First-principles data

## RhPtO₄ [P3m1, #156], phosphorus-on-oxygen substitution (P_O) (site 2 of 4), 1 in 16
DFT (r2SCAN) results
average DOS within approximately ±0.4 eV of the Fermi level: 0.498 states/eV per atom

## Ta₃Nb₄VC₈ [Cm, #8]
DFT-PBEsol results
average DOS within approximately ±0.4 eV of the Fermi level: 0.735 states/eV per atom

## NbMoSe₂Te₂ [P-6m2, #187]
DFT-PBE results
remark: doubtful: the average over energy may be far from the value at the Fermi level itself, and can even change the other way
average DOS within approximately ±0.4 eV of the Fermi level: 0.501 states/eV per atom

## Ga2SbBi [R3m]
optB86b-vdW results
average DOS within approximately ±0.4 eV of the Fermi level: 0.103 states/eV per atom

## fcc Co
DFT-PBEsol results
average DOS within approximately ±0.4 eV of the Fermi level: 1.137 states/eV per atom
spin polarization near E_F: -61.10 %
maximum local spin moment: 1.685 Bohr magnetons
direction-averaged ω_p: 7.509 eV
direction-averaged resistivity scaling figure of merit (ρ_0λ): 4.466 10⁻¹⁶ Ω m²
measured: Co (P63/mmc): plasma energy = 3.97 eV (Drude fit by eye to infrared optical constants), product of resistivity and mean free path = 12.2 10⁻¹⁶ Ω m² (film, by Fuchs' model, Fuchs-Sondheimer fit of resistivity against thickness); Co (cubic close-packed (fcc), nanocrystalline, Fm-3m): ordered moment = 1.8 μB (film, 21.6 nm, for Co, 300 K, SQUID magnetometry)

## GaAlNP [Pmm2], neutral P vacancy, 32-atom cell
DFT-PBE results
remark: doubtful
average DOS within approximately ±0.4 eV of the Fermi level: 0.149 states/eV per atom

## Pt3S2Se4 [P-3m1], Bi substituting for Pt (next to 6 Se), 1 in 12
PBE+D3(BJ) results
average DOS within approximately ±0.4 eV of the Fermi level: 0.234 states/eV per atom

## CSi₅ [P3m1, #156], neutral silicon vacancy defect (Vac_Si) (site 2 of 5), 24-atom cell
rev-vdW-DF2 results
remark: doubtful
average DOS within approximately ±0.4 eV of the Fermi level: 0.242 states/eV per atom

## Ti₃W₃Al₂C₄ [P-3m1, #164], tantalum-on-titanium substitution (Ta_Ti) (3-fold site), 1 in 12
DFT-PBE results
average DOS within approximately ±0.4 eV of the Fermi level: 0.363 states/eV per atom

## In2AlNAs2 [Imm2], neutral H interstitial, 30-atom cell
DFT (LDA) results
average DOS within approximately ±0.4 eV of the Fermi level: 0.140 states/eV per atom

## ScSn2 [I41/amd], Hf substituting for Sc, 25% Hf
DFT-PBE results
average DOS within approximately ±0.4 eV of the Fermi level: 0.444 states/eV per atom

## IrCo₃ [P-6m2, #187]
DFT-PBE results
average DOS within approximately ±0.4 eV of the Fermi level: 1.171 states/eV per atom
spin polarization near E_F: -13.44 %
maximum local spin moment: 1.679 Bohr magnetons

## In₂Te₂S [Cm, #8], silicon-on-indium substitution (Si_In) (next to 1 S and 3 Te), 1 in 12
DFT-PBE results
average DOS within approximately ±0.4 eV of the Fermi level: 0.169 states/eV per atom

## VSiC₂ [P3m1, #156], indium-on-silicon substitution (In_Si) (site 2 of 2), 1 in 8
DFT (r2SCAN) results
remark: doubtful: the average over energy may be far from the value at the Fermi level itself, and can even change the other way
average DOS within approximately ±0.4 eV of the Fermi level: 0.368 states/eV per atom

## Rh₂Co₂NiPtAl₆ [Imm2, #44]
DFT-PBEsol results
average DOS within approximately ±0.4 eV of the Fermi level: 0.488 states/eV per atom
spin polarization near E_F: 3.46 %
maximum local spin moment: 0.640 Bohr magnetons
E_mix (ref. RhCoNiAl₃ and RhCoPtAl₃, both Immm): 7.264 meV/atom

## Mg [Fm-3m], neutral Mg vacancy, 36-atom cell
vdW-DF2 results
average DOS within approximately ±0.4 eV of the Fermi level: 0.464 states/eV per atom